DFT results

At the sX-LDA level, ordered Hf$_{0.5}$Ti$_{0.5}$Cl$_3$ (Fm-3m) shows a net magnetic moment μ of 0.25 μB/atom.

At the WC level, chromium mononitride (I4/mmm) shows a net magnetic moment μ of 0.00 μB/atom.

According to AM05, Hf2CrMn3 (R-3m) has a net magnetic moment μ of 0.33 μB/atom.

At the r²SCAN level, MnRh$_2$In (P4/mmm) (+1% biaxial strain in the (001) plane) shows a net magnetic moment μ of 1.17 μB/atom.

According to r2SCAN+rVV10, Pd$_2$NiIn (P4/mmm) (on the lattice of Pd2AuIn) has a net magnetic moment μ of 0.20 μB/atom.

At the HSE12s level, Cr2Se2ClI (Pmm2) (+3% biaxial strain in the (001) plane, other dimensions held) shows a net magnetic moment μ of 1.00 μB/atom.

At the BLYP level, Sr$_2$VGeO$_6$ (Fm-3m) (+0.75% shear strain between [001] and [110]) shows a net magnetic moment μ of 0.10 μB/atom.

According to PBEsol, PtCo$_5$Ni$_4$ (P3m1) has a net magnetic moment μ of 1.09 μB/atom.

According to HSE06, MnHg$_3$Se$_4$ (P-43m) (-0.5% biaxial strain in the (111) plane) has a net magnetic moment μ of 0.62 μB/atom.

At the rev-vdW-DF2 level, CuAl2GeO6 (P-3m1) shows a net magnetic moment μ of 0.11 μB/atom.

According to r²SCAN, Ti$_2$Fe$_2$RhPtAl$_2$ (P-4m2) (remark: doubtful) has a net magnetic moment μ of 0.12 μB/atom.

At the r2SCAN+rVV10 level, Mn$_3$AlB$_4$ (Pmmm) (+2% biaxial strain in the (001) plane, other dimensions held) shows a net magnetic moment μ of 0.92 μB/atom.

According to PBEsol, VNiSb (P6$_3$/mmc) has a net magnetic moment μ of 0.36 μB/atom.

According to PBEsol, Co6PtNi (C2/m) (+2.4% uniaxial strain along [100]) has a net magnetic moment μ of 1.39 μB/atom.

According to PBEsol, CsScMnI$_6$ (P312) (+3% biaxial strain in the (0001) plane, other dimensions held) has a net magnetic moment μ of 0.56 μB/atom.

According to PBEsol, CuAl2-type iron distannide (-2.4% biaxial strain in the (001) plane) has a net magnetic moment μ of 0.43 μB/atom.

At the rVV10 level, ZnCoS2 (P-4m2) shows a net magnetic moment μ of 0.00 μB/atom.

According to WC, L10 NiPt (+2.4% biaxial strain in the (100) plane) has a net magnetic moment μ of 0.48 μB/atom. As measured, unstrained Ni0.5Pt0.5 (alloy, Fm-3m) has a saturation moment per atom of 0.22 μB (average moment per atom).

According to rev-vdW-DF2, Hf$_2$VS$_4$Se$_2$ (Cm) has a net magnetic moment μ of 0.12 μB/atom.

According to r2SCAN+rVV10, CrTa$_4$NbSi$_6$ (P2/m) has a net magnetic moment μ of 0.22 μB/atom.

According to MS-PBEl, MgLa$_3$Ce$_3$Sn (P-4m2) has a net magnetic moment μ of 0.55 μB/atom.

According to PBEsol, Hf5MoCo4 (P4/mmm) (+3% shear strain between [100] and [001]) has a net magnetic moment μ of 0.14 μB/atom.

At the HSE03 level, U$_2$N$_2$Se (P-3m1) shows a net magnetic moment μ of 0.80 μB/atom.

At the BEEF-vdW level, MoAgCl$_6$ (R-3) shows a net magnetic moment μ of 0.12 μB/atom.